Calculated properties

Q: What does r2SCAN give for ReFe$_{6}$Ge$_{6}$ (No. 191)?
A: The mean density of states in a window of roughly ±0.4 eV centred on E$_{F}$ is 0.463 states/eV per atom, the spin polarisation near the Fermi level is -28.67 % and the maximum spin magnetic moment on a single atom is 2.463 μ_B.

Q: What does PBEsol give for ZnCuAl$_{4}$O$_{8}$ (No. 216) (at 8 GPa)?
A: The mean density of states in a window of roughly ±0.4 eV centred on E$_{F}$ is 0.242 states/eV per atom, the spin polarisation near the Fermi level is -78.14 % and the maximum spin magnetic moment on a single atom is 0.606 μ_B.

Q: What does r2SCAN+SOC give for YHf3N4 (P63/mmc)?
A: The mean density of states in a window of roughly ±0.4 eV centred on E$_{F}$ is 0.277 states/eV per atom.

Task: estimate the r2SCAN+D3(BJ) result for SbS3 (P-1) (on the lattice of VS3).
Answer: mean density of states in a window of roughly ±0.4 eV centred on E$_{F}$ 0.280 states/eV per atom

In the lab, ZnV2O4 (I41/amd) shows an ordered moment of 0.65 μB (for V, 1.8 K, neutron powder diffraction).
Task: estimate the SOGGA result for tetragonal spinel ZnV$_{2}$O$_{4}$.
Answer: mean density of states in a window of roughly ±0.4 eV centred on E$_{F}$ 0.620 states/eV per atom and maximum spin magnetic moment on a single atom 1.534 μ_B

Q: What does r2SCAN give for Fe$_{2}$CoNi$_{2}$Ir$_{7}$ (No. 35)?
A: The mean density of states in a window of roughly ±0.4 eV centred on E$_{F}$ is 1.025 states/eV per atom, the spin polarisation near the Fermi level is -4.55 % and the maximum spin magnetic moment on a single atom is 3.005 μ_B.

Q: What does PBEsol give for Sc$_{2}$PdRh (No. 123) (at the lattice parameters of Sc$_{2}$NiPd)?
A: The mean density of states in a window of roughly ±0.4 eV centred on E$_{F}$ is 0.547 states/eV per atom.

Task: estimate the vdW-DF3-opt1 result for NbMoCo (No. 8) (Cm configuration).
Answer: mean density of states in a window of roughly ±0.4 eV centred on E$_{F}$ 1.033 states/eV per atom

Q: What does r2SCAN give for FePtNi$_{14}$ (No. 38) (-1.5% isotropic strain within the (100) plane)?
A: The mean density of states in a window of roughly ±0.4 eV centred on E$_{F}$ is 1.032 states/eV per atom, the spin polarisation near the Fermi level is -73.34 %, the maximum spin magnetic moment on a single atom is 3.169 μ_B, the strain energy E$_{s}$ is 7.518 meV/atom and the average in-plane normal stress (+ tensile, − compressive) is -7.384 GPa.

Q: What does mBEEF give for Ta$_{3}$NbW$_{2}$C$_{3}$ (No. 156) (P3m1 site ordering, fraction of unlike pairs = 0%)?
A: The mean density of states in a window of roughly ±0.4 eV centred on E$_{F}$ is 0.349 states/eV per atom.

Task: estimate the r2SCAN result for Pt$_{4}$Ni$_{3}$ (No. 146) (FM state).
Answer: mean density of states in a window of roughly ±0.4 eV centred on E$_{F}$ 1.008 states/eV per atom, spin polarisation near the Fermi level -53.05 % and maximum spin magnetic moment on a single atom 0.988 μ_B

Q: What does HSE06 give for YbRuSe3 (Pnma) (remark: doubtful: the cells may be in different spin or electronic states, so their differences needn't come from the stated change)?
A: The mean density of states in a window of roughly ±0.4 eV centred on E$_{F}$ is 0.788 states/eV per atom.